| Formula | Symmetry | System | experiment | Functional | Remark | Result |
|---|---|---|---|---|---|---|
| C1 Mo2 Si2 Sr1 | P4/mmm | substitutional N impurity at the C site (N_C), 1/4 substitution | - | PBEsol | - | DOS within ~0.4 eV of E_F 0.501 states/eV per atom |
| Ge2 Sb1 Sc4 | I-42d | - | - | r²SCAN | - | DOS within ~0.4 eV of E_F 0.736 states/eV per atom |
| Cd1 Cu2 I4 | Fmm2 | - | - | r²SCAN | - | computed E_g 1.69 eV |
| Cd5Se4Te | I-4 | (100) surface, 9.7 Å film | CdSe0.8Te0.2 (alloy, P63mc): band gap = 1.56 eV (film, optical absorption) | r2SCAN+D3(BJ) | - | computed E_g (direct) 1.455 eV |
| In3Se2 | R-3m | (10-11) surface, 3.5 Å film | - | r²SCAN | - | γ_surf 0.47 J m⁻² |
| ordered Zr₀.₅Ti₀.₅SeTe | P2/m | 2D sheet, thickness 1 layer | - | r2SCAN+D3(BJ) | - | DOS within ~0.2 eV of E_F 0.247 states/eV per atom |
| Cu1 O2 S1 Sr2 | Immm | - | - | r²SCAN | - | mean shortest distance from S to any other atom 2.172 angstrom |
| ordered Mg₀.₇₅Zn₀.₂₅O | C2/c | neutral vacant Mg site (Vac_Mg) (site 1 of 2), simulation box of 32 atoms | - | DSH | doubtful: the run may have ended in a false, metastable or unconverged electronic or spin state | computed width of the largest electronic gap close to E_F 4.215 eV; computed gap between the highest occupied and lowest unoccupied levels 0.000 eV; max. atomic spin moment m_s 0.573 Bohr magnetons |
| C1 Mg1 Ti2 | R3m | substitutional N impurity at the C site (N_C), 1/7 substitution | - | LDA | doubtful: it includes the strain energy of another functional's geometry | substitution energy E_sub -2.86 eV |
| Sn1 V1 | I4/mmm | - | - | LDA | - | computed E_g 0.00 eV |
| ordered In₀.₅Ga₀.₅Se₀.₇₅Te₀.₂₅ | Pm | 2D sheet, thickness 1 layer | - | rVV10 | - | cleaving energy 0.27 J m⁻² |
| Fe2 P2 U1 | I4/mmm | - | - | PBEsol | - | lattice parameter a 3.758 angstrom; lattice parameter c 9.210 angstrom |
| Br6 Cd1 V2 | C2/m | 2D sheet, 2L | - | rVV10 | not the ground state | magnetic moment per atom 0.67 μB per atom |
| Ag5 Se4 | I4/m | - | - | PBEsol | - | lattice parameter a 10.04 angstrom; lattice parameter c 4.313 angstrom; density 6.537 g/cm3; mean nearest-neighbour distance 2.519 angstrom; minimum nearest-neighbour distance 2.500 angstrom |
| Nb4BSi | P4/mcc | - | - | PBEsol | - | enthalpy of formation -0.60 eV/atom |
| L10 AuCu | P4/mmm | (101) surface, 6.6 Å film | - | r²SCAN | - | DOS within ~0.2 eV of E_F 0.298 states/eV per atom |
| Zr2Ta2WC5 | Cm | - | - | r²SCAN | - | DOS within ~0.4 eV of E_F 0.282 states/eV per atom |
| Hg7 Se1 Te6 | Cm | neutral antisite Hg on the Te sublattice (Hg_Te) (site 4 of 6), 42-atom cell, chemical potentials of the pure elements | - | PET-OMAD-S (machine-learned potential) | - | E_form 1.33 eV |
| As1 Fe2 P1 Sr1 | I4mm | neutral vacant Sr site (Vac_Sr), simulation box of 25 atoms | - | PBEsol | - | DOS within ~0.4 eV of E_F 0.760 states/eV per atom |
| cadmium tin diphosphide chalcopyrite | - | substitutional Pd impurity at the Sn site (Pd_Sn), 1/8 substitution | - | r²SCAN | - | substitution energy E_sub 1.59 eV |
| Sc3 Sn1 | Pm-3m | - | - | rMS-RPBEl | - | cell volume per atom 23.4 Å3/atom |
| Zr4Ta2Si3C2 | C2 | - | - | PBEsol | - | K_0 130 GPa |
| Sb5 Sc4 Ti1 | - | thin (001)-oriented layer, t_film ≈ 14 Å, surface ∥ parent {100}_cubic, outermost Sc → Zr | - | WC | - | DOS within ~0.2 eV of E_F 0.705 states/eV per atom |
| Na2AuSb | Cmcm | P substituting for Sb, 1 in 8 | - | r²SCAN | - | substitution energy E_sub 0.05 eV |
| (001) Ge6 Ta1 V2 surface | C222 | 19.8 Å thick film | - | r²SCAN | - | workfunction 4.47 eV |
| CaIrPtSi2 | P4/nmm | (100) surface, 4.1 Å film | - | optB86b-vdW | - | DOS within ~0.2 eV of E_F 0.323 states/eV per atom |
| B2 Ga2 Mo3 | Immm | - | - | HSE06 | - | DOS within ~0.4 eV of E_F 0.515 states/eV per atom |
| Al1 B6 Fe6 Ga2 | C2/m | - | - | r²SCAN | - | density 6.877 g/cm3; mean nearest-neighbour distance 2.000 angstrom; lattice parameter a 6.446 angstrom; lattice parameter b 10.91 angstrom; lattice parameter c 4.088 angstrom; interaxial angle β in the conventional cell 107.9 degrees |
| (100) Co1 Ni1 Ru1 surface | C2/m | 15.7 Å thick film | - | HISS | doubtful: it includes the strain energy of another functional's geometry | γ_surf 1.80 J m⁻² |
| In1 Lu2 N5 Sc2 | C2 | - | - | MACE-MPA-0 (machine-learned potential) | - | cell volume per atom 12.4 Å3/atom |
| Zr4FeAg | P4/mcc | - | - | PBEsol | - | enthalpy of formation -0.13 eV/atom |
| CsCl-type RhIn | Pm-3m | Hf substituting for Rh, 1 in 16 | - | HSE06 | - | DOS within ~0.4 eV of E_F 0.396 states/eV per atom |